DFT results

FeVO4 [F222] (on the lattice of FeNbO4) was studied in r2SCAN+rVV10, where its magnetic moment equals 0.00 μB per atom.
CoMn [#166] was studied in MEAM (force field), where its volume equals 11.6 Å³ per atom.
Within r2SCAN, anatase-type TaNO (ε_biax = +0.75% in the (001) plane) is found to have a volume of 13.1 Å³ per atom. Experiment gives unstrained TaNO (P21/c) a volume of 10.76 Å³/atom (diffraction).
LuTi₂Ga₄ [#139] (+1.2% uniaxial strain parallel to [001]) was studied in rMS-RPBEl, where its volume equals 17.5 Å³ per atom.
Within SevenNet-l3i5 (machine-learned potential), ordered SnS₀.₂Se₀.₆Te₀.₂ [#160] is found to have a volume of 28.4 Å³ per atom.
V₃Li [#65] was studied in SevenNet-l3i5 (machine-learned potential), where its formation energy equals 0.20 eV per atom.
Within rev-vdW-DF2, ordered Sr₀.₅Ca₀.₅RuSi₀.₂₅Ge₀.₇₅ [#107] (ε_biax = +0.8% in the (001) plane) is found to have a density of states within about 0.4 eV of the Fermi level of 0.427 states/eV per atom.
Within PET-MAD-S 1.6 (machine-learned potential), TaV₂Mo₃ [#65] is found to have a lowest optical phonon at the zone centre (negative if imaginary) of 126.7 cm⁻¹.
Within PBEsol, CsCl-type NiAl is found to have a volume of 11.7 Å³ per atom. When it is measured, the volume is 11.96 Å³/atom (diffraction).
Zn₂PdNi [#123] was studied in PET-OMat-S (machine-learned potential), where its formation energy equals -0.38 eV per atom.
AlGa₂NAs₂ [#44] (under uniaxial strain of +2.25% in the [100] direction, other dimensions fixed) was studied in SevenNet-l3i5 (machine-learned potential) (remark: without LO-TO splitting), where its highest zone-center phonon equals 412 cm⁻¹.
PtInSi [F-43m] was studied in PBEsol, where its volume equals 19.0 Å³ per atom.
Within r2SCAN, Sr₂OI₂ [#72] (ε_biax = -1% in the (100) plane) is found to have a lattice constant a of 7.685 Å, a lattice constant b of 12.96 Å, a lattice constant c of 6.444 Å, a density of 4.606 g/cm³, a mean distance to the nearest neighbour of 2.780 Å and a shortest distance from O to its first shell of neighbours of 2.374 Å. In the lab, Sr2OI2 (Ibam) shows a = 7.452, b = 12.983, c = 6.492 Å (re-indexing of a published X-ray powder pattern, on the paper's own axes).
Within HISS, TiNb2MoN4 [Pmm2] is found to have a calculated band gap of 0.00 eV.
Within HSE06, AuAlS2 [P3m1] is found to have a calculated band gap of 2.19 eV.
MgC2 [P42/mnm] (+1% biaxial strain in the (001) plane, other dimensions held) was studied in HSE06, where its calculated smallest direct gap equals 4.089 eV.
Within PET-OMat-S (machine-learned potential), Ga3AlPSb3 [Cm] (+2% biaxial strain in the (010) plane, other dimensions held) (remark: without LO-TO splitting) is found to have a highest zone-center phonon of 347 cm⁻¹.
Within rVV10, SrPb₂O₂I₂ [#12] is found to have a volume of 28.9 Å³ per atom.
Within PBEsol, Cs₂Al₂As₂S [#12] (remark: without LO-TO splitting) is found to have a highest zone-center phonon of 402 cm⁻¹.
BaSeSO₆ [#146] (ε_biax = +0.8% in the (0001) plane) was studied in HSE12s, where its calculated smallest direct gap equals 5.804 eV.
Within r2SCAN, MoAu₅ [#10] is found to have a lattice constant a of 4.284 Å, a lattice constant b of 4.076 Å, a lattice constant c of 6.414 Å, a density of 17.00 g/cm³, a mean distance to the nearest neighbour of 2.847 Å and a mean distance from Mo to its 12 nearest neighbours of 2.909 Å.
CdSe [#194] was studied in PBEsol, where its formation energy equals -0.44 eV per atom. In the lab, CdSe (α, P63mc) shows a formation enthalpy of -143.1 kJ/mol (298 K).
Ba₃MoO₆ [#12] (+1.5% (001) biaxial strain, out-of-plane dimension fixed) was studied in r2SCAN, where its energy relative to the unstrained cell equals 4.805 meV/atom and its mean in-plane stress, positive in tension equals 2.933 GPa.
Ag₂In₂Sb [#164] was studied in r2SCAN, where its formation energy equals 0.07 eV per atom.
YSc2Rh3Ni6 [C2/m] was studied in r2SCAN, where its formation energy equals -0.42 eV per atom.
Within rVV10, RhO₂F₆ [#2] (pressurized to 2 GPa) is found to have a largest spin moment on one atom of 1.161 μB.
Mg4HgSTe4 [R3m] was studied in MACE-MPA-0 (machine-learned potential), where its formation energy equals -0.81 eV per atom.
Within HSE06, Ca₄PCl₅ [#12] is found to have a bulk modulus of 22 GPa.
Within PBEsol, Ca₃SSe₂ [#164] (remark: without LO-TO splitting) is found to have a highest zone-center phonon of 285 cm⁻¹.
VWAuPt [#47] was studied in PBEsol+DMFT, where its largest lasting moment of a d shell in the paramagnet equals 0.321 μB, its largest instantaneous moment of a d shell equals 1.882 μB and its mass enhancement of the quasiparticles equals 1.161.
TiS [P63/mmc] (-3.6% uniaxial strain along [1-100]) was studied in PET-MAD-S 1.6 (machine-learned potential) (remark: without LO-TO splitting), where its highest zone-center phonon equals 337 cm⁻¹.
Within r2SCAN+rVV10, InGeAsS [#156] is found to have a volume of 25.3 Å³ per atom.